First-principles data

When AgInSnSe4 (alloy, I-42d) is measured, the thermal conductivity is 0.47 W/(m K) (295 K).
Q: What does r²SCAN give for AgInSnSe4 in I-4?
A: The frequency of the lowest Γ-point optical mode (negative values denote imaginary frequencies) is 43.30 cm⁻¹, the lattice thermal conductivity (κ_xx + κ_yy + κ_zz)/3 at room temperature is 2.105 W/(m K), the κ_lat ⊥ c at room temperature is 2.047 W/(m K), the lattice thermal conductivity κ_L along c at room temperature is 2.221 W/(m K) and the Tr(κ_L)/3 at room temperature with zero isotopic mass variance is 2.119 W/(m K).

Task: estimate the AM05+U result for Ra2ZnSeO6 in Fm-3m.
Answer: frequency of the lowest Γ-point optical mode (negative values denote imaginary frequencies) 56.77 cm⁻¹

Task: estimate the PBEsol result for Mg7S2Se3Te2 in R3m (+1% biaxial strain in the (0001) plane).
Answer: frequency of the lowest Γ-point optical mode (negative values denote imaginary frequencies) 23.01 cm⁻¹, ε_∞ (isotropic average) 4.941 and orientationally averaged refractive index in the long-wavelength limit 2.223

Task: estimate the PET-OMat-S+D3(BJ) (machine-learned potential) result for stannite copper cadmium germanium selenide (+0.8% uniaxial strain along [100]).
Answer: frequency of the lowest Γ-point optical mode (negative values denote imaginary frequencies) 34.00 cm⁻¹